Computed values

PET-MAD-S 1.6 (machine-learned potential) predicts that monoclinic Be4 S3 Se1 Te6 Zn6 (Pm) has a VRH shear modulus G of 30.03 GPa, a Young's modulus E in the Hill approximation of 76.66 GPa, a highest Gamma-point phonon wavenumber of the calculated cell of 604.1 cm^-1, a mixing energy relative to Be2Zn3Se2Te3 and Be2Zn3S2Te3 in the Cm structure of -3.492 meV per atom, a Hill-averaged Poisson ratio of 0.276 and a polycrystalline longitudinal sound velocity of 4.423 km s⁻¹.
PBE+D3 gives the (100) surface of tetragonal CsO2 (I4/mmm) (8.9 Å film) a surface energy per unit area of 0.30 J m-2.
PET-OMat-S (machine-learned potential) predicts that the (110) surface of WGeSi (I4mm) (6.9 Å film) has a surface energy per unit area of 1.74 J m-2.
PBE+rVV10L gives the (010) facet of orthorhombic vanadium tungsten silicide (VWSi4) (Cmmm) (7.8 Å thin film) a DOS within ~0.2 eV of E_F of 0.638 states/eV per atom.
vdW-DF-cx predicts that a monoclinic ordered Sc0.5In0.5N(010) slab (C2/m) (6.5 Å thin film) has a VBM depth below vacuum of 4.20 eV.
GGA-PBEsol gives a freestanding sheet of Hf1 S2 Te1 a length of lattice vector a of 3.695 angstrom, a b-axis length of 5.044 angstrom and a vertical height h between the lowest and highest atoms of 6.576 angstrom.
SevenNet-l3i5 (machine-learned potential) gives neutral Si on the Sn site in monoclinic Ge1 O8 Si1 Sn2 (C2) (pure-element reservoirs, 24-atom supercell) a defect formation energy of -4.30 eV.
GGA-PBEsol predicts that a δ1-MoN(11-20) slab (4.3 Å thin film) has a DOS within ~0.2 eV of E_F of 0.719 states/eV per atom.
GGA-PBE predicts that rhombohedral Mo1 Rb4 S1 Se3 (R3m) has an average volume per atom of 37.4 Å³ per atom.
r²SCAN+D3(BJ) gives Hg substituting for In in InGa3Se3S (P3m1) (1 in 4) (remark: doubtful: it includes the strain energy of another functional's geometry) a substitution energy of 1.62 eV.
In the lab, ZrB12 (Fm-3m) shows a volume of 7.81 Å³/atom (140 K, diffraction). MACE-MPA-0 (machine-learned potential) gives cubic zirconium boride (ZrB12) (Fm-3m) an average volume per atom of 7.8 Å³ per atom.
GGA-PBEsol gives orthorhombic tin tungsten oxide (Sn3WO8) (Immm) an average volume per atom of 12.3 Å³ per atom.
GGA-PBE gives the (11-20) facet of hexagonal scandium tantalum niobium nitride (Sc2TaNbN4) (P-6m2) (7.7 Å thin film) an average nearest-neighbor distance ⟨d_NN⟩ of 2.103 angstrom, a slab thickness d between the centres of the outermost atoms of 6.166 angstrom and a minimum interatomic distance of 1.966 angstrom.
GGA-PBEsol predicts that an alpha-GeTe(11-20) slab (8.3 Å thin film) has a VBM depth below vacuum of 4.61 eV.
HSE06@PBE predicts that a freestanding sheet of hexagonal ordered InSe0.5S0.5 (P63mc) (2 layers thick) has a theoretical bandgap of 1.83 eV.
SevenNet-0 (machine-learned potential) gives neutral Cu in an interstitial position in trigonal ordered Mg0.5Zn0.5O (P3m1) (pure-element reservoirs, 36-atom supercell) a defect formation energy of 3.64 eV.
Experimentally, NaCl (Fm-3m) has an electron affinity of 0.5 eV (single crystal, from Ag vacuum threshold minus Ag contact barrier, internal photoemission threshold). GGA-PBEsol gives a rock salt NaCl(110) slab (Fm-3m) (15.8 Å thin film) a conduction band minimum below the vacuum level of 1.87 eV.
LDA predicts that Sb replacing S (site 1 of 5) in monoclinic S5 Se1 Zn6 (Cm) (1 in every 10 substituted) (remark: doubtful: it includes the strain energy of another functional's geometry) has a substitution energy of 3.31 eV.
GFN1-xTB (tight binding) gives InGaAl8P10 (Pm) an average volume per atom of 22.1 Å³ per atom.
optB88-vdW gives Br substituting for Te (site 2 of 2) in Cd6SSe3Te2 (P3m1) (1 in 6) a theoretical highest occupied to lowest unoccupied eigenvalue gap of 0.000 eV.
GGA-PBE predicts that cubic C1 N3 Zr4 (Pm-3m) has a formation energy per atom of -1.76 eV per atom.
GGA-PBE predicts that the (11-20) facet of hexagonal hafnium niobium nitride (HfNbN2) (P-6m2) (9.1 Å thin film) has a DOS within ~0.2 eV of E_F of 0.504 states/eV per atom.
vdW-DF2 predicts that a neutral In monovacancy (site 4 of 4) in triclinic As1 In4 O10 P1 (P1) (32-atom supercell) (remark: doubtful: the moment doesn't fit the electron count, so bands are partly filled on this k-mesh) has a theoretical max. energy gap near E_F of 0.927 eV and a theoretical highest occupied to lowest unoccupied eigenvalue gap of 0.000 eV.
non-SCC DFTB+LJ (tight binding) predicts that a freestanding sheet of hexagonal B1 N1 (P-6m2) (3 layers thick) (remark: doubtful: it includes the strain energy of another functional's geometry) has an energy of cleavage of 0.62 J m-2.